First-principles data

| compound | space group | system | functional | remark | result | measured |
|---|---|---|---|---|---|---|
| PbZnSeTe | No. 160 | - | PBE | - | hole effective mass mh* harmonically averaged over directions 0.558 m_e | - |
| Ba₂ZnTeO₆ | No. 225 | - | BLYP | - | effective mass of electrons 0.19 m_e | - |
| ordered In₀.₅Ga₀.₂₅Al₀.₂₅N | No. 156 | P3m1 order with 40% unlike pairs | PBEsol | - | a-axis lattice constant 3.330 Å; c-axis lattice parameter 10.95 Å; mass per unit volume 6.037 g/cm3; mean distance to the closest neighbouring atom 1.973 Å | - |
| lutetium tantalate (LuTaO₄) | No. 119 | - | PBE | without LO-TO splitting | highest-frequency Γ mode without LO–TO splitting 693 1/cm | - |
| ordered Sn₀.₅Si₀.₅O₂ | No. 216 | - | RPBE | doubtful | hole effective mass mh* harmonically averaged over directions 2.592 m_e | - |
| ordered Hf₁.₅Zr₁.₅Al₃C₅ | No. 156 | +3% biaxial strain in the (11-20) plane | PBE | - | density of electronic states g(E) within roughly 0.4 eV on either side of the Fermi level 0.096 states/eV per atom; strain energy 27.59 meV atom⁻¹; mean in-plane stress σ∥ (positive = tensile) 11.63 GPa | - |
| ordered In₀.₅Al₀.₅As₀.₂₅P₀.₂₅Sb₀.₅ | No. 25 | -1.5% uniaxial strain along [100] | PBE0 | - | calculated minimum vertical band gap 1.318 eV | - |
| HfZrO4 | P-4m2 | - | PBEsol | - | a-axis lattice constant 3.576 Å; c-axis lattice parameter 5.172 Å; mass per unit volume 8.380 g/cm3; mean distance to the closest neighbouring atom 2.067 Å | - |
| YAuIn | No. 189 | - | PET-OMat-S (machine-learned potential) | - | volume 23 Å³ per atom | volume 22.24 Å³/atom (diffraction) |
| ordered Ba₀.₅Sr₀.₅ZrO₃ | No. 123 | +3.6% biaxial strain in the (001) plane | PBEsol | - | effective mass of electrons 0.51 m_e | - |
| Ta₂In₃ | No. 83 | - | PBE | - | density of electronic states g(E) within roughly 0.2 eV on either side of the Fermi level 0.562 states/eV per atom | - |
| thorium dodecaboride (ThB₁₂) | No. 225 | at 5 GPa | r2SCAN | - | density of electronic states g(E) within roughly 0.4 eV on either side of the Fermi level 0.121 states/eV per atom | - |